Computed values

crystal & space group & case & functional & remark & result & observed \\
\hline
Er₄UC₄ & I4/m & - & r2SCAN, for the best-conducting or the mean polarisation & above a zero of ε1 at 0.67 eV that is too damped to count & energy of the lowest plasmon for the best-conducting or the mean polarisation 9.00 eV & - \\
Si$_2$ON$_2$ & Cmc2$_1$, no. 36 & - & r²SCAN & - & formation energy -1.83 eV per atom & formation enthalpy = -888 kJ/mol, or -1.84 eV/atom (powder, 298.15 K, Knudsen-cell mass spectrometry) \\
wurtzite-stannite Cu$_2$HgSiS$_4$ & - & - & r2SCANh & - & static dielectric constant 11.4 & - \\
ZrRh$_6$Ge$_4$ & P$\bar{6}$m2, no. 187 & (10$\bar{1}$1) facet & r²SCAN & - & surface energy 1.70 J/m² & - \\
Co$_5$B$_2$P & I4/mcm, no. 140 & - & r²SCAN & - & volume 9.1 Å³ per atom & - \\
YAl3Ge3 & P63/mmc & - & r²SCAN & - & density 4.23 g/cm³; energy above competing phases 31 meV/atom; cohesive energy 4.12 eV/atom; states at Fermi level 0.12 per eV per atom & - \\
Cd$_4$MnTe$_5$ & I$\bar{4}$, no. 82 & - & r²SCAN & without scattering by spins & lattice thermal conductivity along a at 300 K by the Boltzmann equation in r2SCAN 5.04 W/(m K); lattice thermal conductivity along b at 300 K by the Boltzmann equation in r2SCAN 5.04 W/(m K); lattice thermal conductivity along c at 300 K by the Boltzmann equation in r2SCAN 4.73 W/(m K); mean lattice thermal conductivity with one isotope of each element at 300 K by the Boltzmann equation in r2SCAN 4.99 W/(m K); lattice thermal conductivity in its best direction at 300 K by the Boltzmann equation in r2SCAN 5.04 W/(m K) & - \\
Y$_9$In$_3$O$_2$ & P$\bar{3}$m1, no. 164 & - & r²SCAN & - & shear modulus 42 GPa; Young's modulus 105 GPa & - \\
Cs2Ca2Be3F12 & P213 & - & r²SCAN & - & volume 15.9 Å³ per atom & volume = 15.99 Å³/atom (diffraction) \\
LiSiS$_2$ & P2/m, no. 10 & - & r2SCAN+rVV10 & - & formation energy -1.02 eV per atom & - \\
Cu2HgSiTe2Se2 & C2 & - & r2SCAN+rVV10 & - & density 6.44 g/cm³; energy above competing phases 31 meV/atom; cohesive energy 3.25 eV/atom & - \\
Ca$_4$PdO$_6$ & R$\bar{3}$c, no. 167 & - & r²SCAN & - & lattice thermal conductivity in its best direction at 300 K by the Boltzmann equation in r2SCAN 5.44 W/(m K) & - \\
Ca$_2$Ti$_3$O$_8$ & C2/m, no. 12 & - & G0W0 from r2SCAN, with spin-orbit coupling where it matters, averaged at 300 K, over all directions & - & mean electron mass by G0W0 2.113 mₑ & - \\
Ba$_4$NdIr$_3$O$_{12}$ & C2/m, no. 12 & - & r²SCAN & - & formation energy -2.19 eV per atom & - \\
ZnSiAsP & Cc, no. 9 & carriers: electrons & PBEsol, with HSE06's band energies & - & electron mobility from full matrix elements, along the best axis 810 cm²/(V s); weighted electron mobility, the mobility times the density-of-states mass to the power 3/2 180 cm²/(V s); momentum relaxation time of electrons 130 fs; size of the Seebeck coefficient with 10¹⁸ electrons per cm³, by that model 340 μV/K; acoustic phonons' share of the electrons' resistance, to the nearest 5% 25 %; electrons' density-of-states mass on HSE06's bands 0.44 mₑ & - \\
Hf2TiO6 & P42/mnm & - & r²SCAN & - & volume 11.8 Å³ per atom & - \\